Simulation summary

We ran DFT-LDA on a 2D sheet of SnZrS2Se2 (#6) (thickness of 2 layers) (remark: doubtful) and found that its vacuum work function is 6.46 eV.
We ran r2SCAN meta-GGA on a thin (111)-oriented layer of Ta (approximately 13 Å thick) and found that its vacuum work function is 3.75 eV.
We ran PBE+D3(BJ) on a sheet of Pt2S2SeTe (P3m1) (2 layers) (remark: doubtful) and found that its vacuum work function is 5.26 eV.
Experimentally, TaSi2 (P6222) has a work function of 4.71 eV (298 K). When the (0001) C40 TaSi2 surface (#181) (thickness t = 10.9 Å) is calculated with GGA-PBEsol, the vacuum work function is 4.25 eV.
We ran HSE06 hybrid DFT on a thin (100)-oriented layer of GeTe (thickness ~12 Å, Pb replacing the outermost Ge atoms) (remark: doubtful: the step to a band edge, which was taken from another method's bands, may not hold here) and found that its vacuum work function is 5.50 eV.
When a thin (100)-oriented layer of SnAg3 (thickness ~7 Å, Pd replacing the outermost Ag atoms) is calculated with GGA-PBE (remark: doubtful), the vacuum work function is 4.50 eV.
We ran GGA-PBEsol on a thin (10-10)-oriented layer of Sn2CdNi (~7 Å thick, indexed on the ordered crystal's axes) and found that its vacuum work function is 4.22 eV.
We ran GGA-PBE on the (101) surface of L10 NiFe (P4/mmm) (12.3 Å film) and found that its vacuum work function is 4.87 eV.
When a neutral lead-site vacancy (next to 3 C) in a sheet of Pb3Si2C3 (32 atoms/cell) is calculated with GGA-PBEsol (remark: doubtful), the vacuum work function is 3.94 eV.
We ran GGA-PBE on a thin (0001)-oriented layer of WSi2 (thickness ~9 Å, As replacing the outermost Si atoms) and found that its vacuum work function is 4.17 eV.
When a thin (111)-oriented layer of Co (thickness ~8 Å, Au replacing the outermost Co atoms) is calculated with GGA-PBEsol, the vacuum work function is 5.09 eV.
We ran GGA-PBE on the (110) IrSnO4 surface (#109) (thickness t = 6.9 Å) and found that its vacuum work function is 6.33 eV.
When the (100) Ni2LaB2C surface (#139) (thickness t = 3.8 Å) is calculated with GGA-PBE, the vacuum work function is 3.83 eV.
When the (11-20) surface of ReRu (R-3m) (6.8 Å film) is calculated with GGA-PBEsol, the vacuum work function is 4.58 eV.
When a thin (11-20)-oriented layer of NbTaC (thickness ~9 Å, Hf replacing the outermost Ta atoms) is calculated with r2SCAN meta-GGA, the vacuum work function is 3.24 eV.
When the (100) CoAgLaGe2 surface (#119) (thickness t = 4.2 Å) is calculated with GGA-PBEsol, the vacuum work function is 3.94 eV.
We ran r2SCAN meta-GGA on the (001) RhGe surface (#62) (thickness t = 9.7 Å) and found that its vacuum work function is 4.60 eV.
When a (001) film of AuGa (about 13 Å thick) is calculated with GGA-PBEsol, the vacuum work function is 4.36 eV.
We ran optB86b-vdW on the (010) NiCoGeSi surface (#31) (thickness t = 5.3 Å) and found that its vacuum work function is 4.83 eV.
We ran r2SCAN meta-GGA on a thin (010)-oriented layer of CoFe2 (~8 Å slab cut parallel to {110} of the cubic parent structure, with Ru occupying the outermost Fe sites) (remark: doubtful) and found that its vacuum work function is 4.81 eV.
Measurements on the (001) surface of TiC (Fm-3m) find a work function of 3.8 eV ((001) face, experiment quoted from Oshima et al.). We ran vdW-DF-C09 on the (001) rock-salt TiC surface (#225) (thickness t = 8.6 Å) and found that its vacuum work function is 4.45 eV.
We ran revPBE on a (001) film of Li2AgSn2 (about 10 Å thick (on the ordered crystal's own axes), with Cd for the outermost Li) and found that its vacuum work function is 4.18 eV.
We ran GGA-PBEsol on the (010) Al5Mg surface (#12) (thickness t = 7.3 Å) and found that its vacuum work function is 3.93 eV.
When the (100) SnCuAg surface (#139) (thickness t = 8.2 Å) is calculated with r2SCAN meta-GGA, the vacuum work function is 4.39 eV.
When the (10-10) surface of Zr2TiN3 (P-3m1) (8.2 Å film) is calculated with GGA-PBE, the vacuum work function is 3.69 eV.
Experimentally, NbSi2 (P6222) has a work function of 4.2 eV. When the (0001) C40 NbSi2 surface (thickness t = 10.9 Å) is calculated with r2SCAN+rVV10, the vacuum work function is 4.13 eV.
When the (110) rock-salt YSb surface (thickness t = 8.7 Å) is calculated with r2SCAN meta-GGA, the vacuum work function is 4.01 eV.
When the (100) NbTi2Zr2N5 surface (#12) (thickness t = 8.9 Å) is calculated with r2SCAN meta-GGA, the vacuum work function is 3.63 eV.
When the (110) surface of YPtSb (F-43m) (9.2 Å film) is calculated with r2SCAN+rVV10, the vacuum work function is 3.62 eV.
When the (001) Al2Zn surface (#71) (thickness t = 16.9 Å) is calculated with GGA-PBEsol, the vacuum work function is 4.09 eV.
When the (100) surface of PdNiGe2 (Pmn21) (7.0 Å film) is calculated with DFT-LDA, the vacuum work function is 4.82 eV.
When the (110) AlCoRhTi surface (#99) (thickness t = 8.5 Å) is calculated with GGA-PBE, the vacuum work function is 4.47 eV.